{"formula": "CuCo3NiTa", "sg": "#160", "xc": "r²SCAN+rVV10", "atomic volume [Å3/atom]": 11.9}
{"formula": "Ru3WSi2", "sg": "#123", "xc": "HSE06", "atomic volume [Å3/atom]": 12.9}
{"formula": "SiGeN2", "sg": "Pmn21", "xc": "HSE06", "atomic volume [Å3/atom]": 13.5}
{"formula": "InZn3ScO6", "sg": "#160", "xc": "r²SCAN+D3(BJ)-ATM", "atomic volume [Å3/atom]": 12.4}
{"formula": "Nb2LuYO8", "sg": "#82", "xc": "SevenNet-l3i5 (machine-learned potential)", "atomic volume [Å3/atom]": 12.5}
{"formula": "YAu2As2", "sg": "P-3m1", "xc": "HISS+SOC", "atomic volume [Å3/atom]": 21.1}
{"formula": "alpha-gallium oxide", "case": "(10-10) biaxial strain, ε = +3%", "xc": "PET-OMAD-S (machine-learned potential)", "atomic volume [Å3/atom]": 10.1, "experimental value": "unstrained Ga2O3 (C2/m): volume = 10.44 Å³/atom (273 K, diffraction)"}
{"formula": "CaInScSe3", "sg": "#63", "xc": "r²SCAN0", "atomic volume [Å3/atom]": 27.0}
{"formula": "15R-zinc sulfide", "case": "(0001) biaxial strain, ε = +3%", "xc": "r²SCAN+D4", "atomic volume [Å3/atom]": 20.2, "experimental value": "unstrained ZnS (15-layer polytype, R3m): volume = 19.85 Å³/atom (diffraction)"}
{"formula": "SnGaPt10", "sg": "#2", "xc": "GGA-PBEsol", "atomic volume [Å3/atom]": 15.3}
{"formula": "Sr2Rb2AsSb", "sg": "#99", "xc": "GGA-PBEsol", "atomic volume [Å3/atom]": 41.5}
{"formula": "Cu2Ir", "sg": "#12", "xc": "LDA", "atomic volume [Å3/atom]": 12.2}
{"formula": "TiTaAuC", "sg": "R3m", "xc": "GGA-PBEsol", "atomic volume [Å3/atom]": 14.0}
{"formula": "ordered HgSe0.8Te0.2", "sg": "#166", "xc": "PET-MAD-S 1.6 (machine-learned potential)", "atomic volume [Å3/atom]": 24.8}
{"formula": "GaMnInF6", "sg": "#149", "case": "(0001) biaxial strain, ε = +1.5%", "xc": "AM05", "atomic volume [Å3/atom]": 17.0}
{"formula": "Hg2Mg2S3Se", "sg": "#160", "case": "(11-20) biaxial strain, ε = -2%", "xc": "r²SCAN", "atomic volume [Å3/atom]": 24.6}